We ran PET-OMat-S (machine-learned potential) on FeCoPtNi (space group Pmmm) and found that its shear modulus (VRH average) is 96.43 GPa, its VRH-averaged elastic modulus E is 245.1 GPa, its VRH Poisson's ratio is 0.271, its polycrystalline longitudinal sound velocity is 4.984 km/s, its polycrystalline transverse sound velocity is 2.795 km/s and its Debye temperature from elastic constants is 400.2 K. We ran SevenNet-0 (machine-learned potential) on Ruddlesden–Popper Ba3Sn2O7 and found that its shear modulus (VRH average) is 56.71 GPa, its VRH-averaged elastic modulus E is 144.4 GPa, its elastic tensor component C11 is 192.0 GPa, its elastic tensor component C12 is 57.54 GPa, its elastic tensor component C13 is 66.96 GPa and its elastic tensor component C33 is 188.0 GPa. When unstrained PbSe (Fm-3m) is measured, the Young's modulus is 64.8 GPa, the C11 is 123.7 GPa (300 K), the C12 is 19.3 GPa (300 K) and the Poisson's ratio is 0.29 (300 K, ultrasonic pulse-echo). When unstrained PbSe (rock salt, Fm-3m) is measured, the shear modulus is 25.3 GPa (ultrasonic sound velocity) and the C44 is 15.9 GPa (298 K). We ran GGA-PBEsol on PbSe (space group Fm-3m) (fixed SnSe cell) and found that its shear modulus (VRH average) is 34.87 GPa, its VRH-averaged elastic modulus E is 90.61 GPa, its elastic tensor component C11 is 195.1 GPa, its elastic tensor component C12 is 15.35 GPa, its elastic tensor component C44 is 16.18 GPa and its VRH Poisson's ratio is 0.299. We ran SevenNet-0 (machine-learned potential) on TiMoCu2 (space group P4mm) (remark: doubtful: it relaxed to a cell whose proportions differ from the given one's by over 8%) and found that its shear modulus (VRH average) is 41.70 GPa, its VRH-averaged elastic modulus E is 116.3 GPa, its elastic tensor component C11 is 216.7 GPa, its elastic tensor component C12 is 172.2 GPa, its elastic tensor component C13 is 161.2 GPa and its elastic tensor component C33 is 226.7 GPa. We ran PET-OMat-S (machine-learned potential) on ordered NbW0.5Mo0.5 (space group P2/m) and found that its shear modulus (VRH average) is 59.48 GPa, its VRH-averaged elastic modulus E is 163.8 GPa, its VRH Poisson's ratio is 0.377, its polycrystalline longitudinal sound velocity is 5.146 km/s, its polycrystalline transverse sound velocity is 2.287 km/s and its Debye temperature from elastic constants is 298.8 K. When L10 AuPd (space group P4/mmm) is calculated with GGA-PBE, the shear modulus (VRH average) is 39.93 GPa, the VRH-averaged elastic modulus E is 110.3 GPa, the elastic tensor component C11 is 204.5 GPa, the elastic tensor component C12 is 114.3 GPa, the elastic tensor component C13 is 143.1 GPa and the elastic tensor component C33 is 184.3 GPa. We ran PET-MAD-S 1.6 (machine-learned potential) on ordered Hf1.5Zr0.5NbN3 (space group P3m1) and found that its shear modulus (VRH average) is 112.6 GPa, its VRH-averaged elastic modulus E is 289.4 GPa, its elastic tensor component C11 is 364.7 GPa, its elastic tensor component C12 is 133.7 GPa, its elastic tensor component C13 is 174.3 GPa and its elastic tensor component C33 is 327.0 GPa. We ran GGA-PBE on wurtzite AlP (space group P6_3mc) and found that its shear modulus (VRH average) is 45.66 GPa, its VRH-averaged elastic modulus E is 115.7 GPa, its elastic tensor component C11 is 150.0 GPa, its elastic tensor component C12 is 56.20 GPa and its elastic tensor component C13 is 40.85 GPa. We ran rev-vdW-DF2 on cubic perovskite SrSnO3 and found that its shear modulus (VRH average) is 90.07 GPa, its VRH-averaged elastic modulus E is 220.7 GPa, its elastic tensor component C11 is 265.3 GPa, its elastic tensor component C12 is 68.13 GPa and its elastic tensor component C44 is 84.81 GPa. We ran GGA-PBE on YHF2 (space group P4/mmm) and found that its shear modulus (VRH average) is 25.20 GPa, its VRH-averaged elastic modulus E is 66.04 GPa, its elastic tensor component C11 is 204.3 GPa, its elastic tensor component C12 is 12.64 GPa and its elastic tensor component C13 is 6.76 GPa. When ScN (space group P6_3mc) (fixed InN cell) is calculated with GGA-PBEsol, the shear modulus (VRH average) is 52.26 GPa, the VRH-averaged elastic modulus E is 133.5 GPa, the elastic tensor component C11 is 183.2 GPa, the elastic tensor component C12 is 77.55 GPa and the elastic tensor component C13 is 66.36 GPa. When Y3AlN4 (space group P3m1) is calculated with GGA-PBEsol, the shear modulus (VRH average) is 31.93 GPa, the VRH-averaged elastic modulus E is 87.97 GPa, the elastic tensor component C11 is 177.1 GPa, the elastic tensor component C12 is 122.0 GPa and the elastic tensor component C13 is 112.6 GPa. When Ga2AlP3 (space group I-4m2) (on the lattice of Ga2AlAs3) is calculated with PET-MAD-S 1.6 (machine-learned potential), the shear modulus (VRH average) is 43.49 GPa, the VRH-averaged elastic modulus E is 100.9 GPa, the elastic tensor component C11 is 112.8 GPa, the elastic tensor component C12 is 7.38 GPa, the elastic tensor component C13 is 27.99 GPa and the elastic tensor component C33 is 92.59 GPa. When AgNO3 (space group R-3c) is calculated with GGA-PBEsol, the shear modulus (VRH average) is 8.01 GPa, the VRH-averaged elastic modulus E is 22.70 GPa, the elastic tensor component C11 is 69.69 GPa, the elastic tensor component C12 is 51.01 GPa and the elastic tensor component C13 is 39.56 GPa. We ran PET-MAD-S 1.6 (machine-learned potential) on B1 YN and found that its shear modulus (VRH average) is 120.5 GPa, its VRH-averaged elastic modulus E is 284.8 GPa, its elastic tensor component C11 is 309.0 GPa, its elastic tensor component C12 is 68.82 GPa, its elastic tensor component C44 is 120.8 GPa and its VRH Poisson's ratio is 0.181. We ran PET-OMat-S (machine-learned potential) on MnPtPdNi (space group Pmmm) and found that its shear modulus (VRH average) is 73.78 GPa, its VRH-averaged elastic modulus E is 191.0 GPa, its VRH Poisson's ratio is 0.294, its polycrystalline longitudinal sound velocity is 4.515 km/s, its polycrystalline transverse sound velocity is 2.438 km/s and its Debye temperature from elastic constants is 337.1 K.